Al3As2P (I-4m2), at 1 GPa | mBJ | calculated smallest direct gap 2.516 eV
BiIn2Pt4SbTi4 (I-4) | PBEsol (remark: without LO-TO splitting) | ω_max(Γ) 258 1/cm
PdPtS8Sn2 (P-1), +2.4% (100) biaxial strain | HSE06+D3(BJ) | calculated band gap 0.90 eV
Ti2MoZr6N3 (C2/m), -2% uniaxial strain along [010] | r2SCAN | atomic volume 16.7 Å3/atom
HfO6Zr2 (Cm) | PBEsol | atomic volume 13.5 Å3/atom
PtS2Te2Ti (P3m1), lattice fixed to that of SnPtS2Te2 | HSE06 | calculated band gap 0.00 eV
Zn3CdO4 (P-43m) | PET-MAD-S 1.6 (machine-learned potential) | lattice thermal conductivity (κ_xx + κ_yy + κ_zz)/3 at room temperature 21.40 W/m-K | average κ_L at room temperature (isotopically pure) 23.10 W/m-K
AcHNaP (P4/nmm) | PBEsol | min. optical phonon freq. at Γ (imag. as negative) 77.74 1/cm
IrSe4Sn (C2/m) | HSE06+D3(BJ) | E_form -0.39 eV per atom
AgF6GeTl (P312), -3% (0001) biaxial strain | r2SCAN | atomic volume 17.7 Å3/atom
TaVCN (P63mc) | MACE-MPA-0 (machine-learned potential) | bulk modulus B 275 GPa
Mg2AgInS4 (Cm) | PET-OMAD-S (machine-learned potential) | G_VRH 15.39 GPa | E_Hill 42.16 GPa | Voigt-Reuss-Hill Poisson ratio ν_VRH 0.369 | longitudinal sound velocity v_l (polycrystalline) 4.553 km/s | polycrystalline shear wave velocity 2.071 km/s | θ_D from elastic constants 244.0 K
open-framework Si (Si24) (Cmcm), +0.8% uniaxial strain along [010] | BEEF-vdW (remark: without LO-TO splitting) | ω_max(Γ) 517 1/cm; vs experiment: unstrained Si (Fd-3m): highest zone-centre phonon = 520 cm⁻¹ (Raman scattering)
PbSc2RuO6 (R3), -1% biaxial strain in the (0001) plane | r2SCAN+rVV10 | electronic density of states near the Fermi level (within about 0.2 eV) 0.171 states/eV per atom | spin polarization near E_F -100 % | highest spin moment of any atom 1.258 μB | strain energy per atom 2.160 meV atom⁻¹ | average in-plane stress (tensile positive) -2.621 GPa
F6SnSr (R-3) | PBEsol | calculated band gap 5.08 eV
ordered Mg0.25Zn0.75S0.5Te0.5 (R3m), lattice fixed to that of CdZn3S2Te2 | LDA | calculated band gap 0.25 eV
Na2BeGeSe3S (P1) | PBEsol | calculated band gap 2.11 eV
AuCu2InSn2 (P-4m2) | PBEsol | min. optical phonon freq. at Γ (imag. as negative) 54.70 1/cm
B3 zinc oxide, uniaxial strain ε = -2.4% along [110] | r2SCAN | strain energy per atom 2.537 meV atom⁻¹ | stress along the uniaxial loading direction (positive for tension) -2.888 GPa
anatase HfO2 (I41/amd), at 3 GPa | r2SCAN0 | calculated smallest direct gap 7.610 eV; vs experiment: HfO2 (monoclinic, P21/c) at ambient pressure: smallest direct gap = 5.61 eV (powder, 300 K, diffuse reflectance)
Ge2O8ScTa (I-4m2) | PBEsol | bulk modulus B 212 GPa
Au2BaMgSi2 (P-3m1) | PBEsol | atomic volume 21.1 Å3/atom
InLi5O4 (P2/m) | r2SCAN | electron band mass 0.52 m₀
Pt3SeS3Te2 (P3m1), -2.4% biaxial strain in the (0001) plane | r2SCAN+D3(BJ) | atomic volume 20.6 Å3/atom
NiSnTe2 (R-3m) | HSE06 | calculated band gap 0.00 eV
SrLa2Te2F4 (I4/mmm) | optPBE-vdW | E_form -3.28 eV per atom
alpha-Sn (Fd-3m), +4.5% biaxial strain in the (001) plane | PBEsol | min. optical phonon freq. at Γ (imag. as negative) 169.0 1/cm | lattice thermal conductivity (κ_xx + κ_yy + κ_zz)/3 at room temperature 15.23 W/m-K | κ_lat ⊥ c at room temperature 16.46 W/m-K | lattice thermal conductivity in the c direction at room temperature 12.79 W/m-K | average κ_L at room temperature (isotopically pure) 15.93 W/m-K; vs experiment: unstrained Sn (I41/amd): thermal conductivity = 74 W/(m K) (in the basal plane, 300 K); unstrained Sn (white, I41/amd): thermal conductivity = 66.6 W/(m K) (298 K); unstrained Sn (β (white tin), I41/amd): thermal conductivity = 0.527 W/(cm K) (single crystal, along c, 273.2 K)
SnSb2O6 (C2/c) | LDA | calculated band gap 0.00 eV
Li9NTe3 (Pm-3m) | PBEsol | bulk modulus B 37 GPa
ordered AlP0.625Sb0.375 (Pm), +0.75% (010) biaxial strain | PBEsol | atomic volume 23.6 Å3/atom
NaRhS2 (R-3m) | PET-MAD-S 1.6 (machine-learned potential) | bulk modulus B 72 GPa
B2NP (P3m1), +1% (10-10) biaxial strain | HSE06 | lattice constant c 4.890 Å | density ρ 3.139 g/cc | mean NN distance 1.690 Å | shortest N nearest-neighbour distance 1.601 Å | longest center-to-vertex distance in the N coordination polyhedron 1.748 Å | out-of-plane strain ε_⊥ for the (10-10) orientation -0.301 %